ordered Sc0.75In0.25N (space group C2/m, monoclinic) / GGA-PBEsol / theoretical direct gap E_g,dir 1.390 eV
Nb2MgBa3O9 (space group P-3m1, trigonal) / r2SCAN meta-GGA / mean atomic volume 13.7 A^3/atom [measured: volume = 13.65 Å³/atom (diffraction)]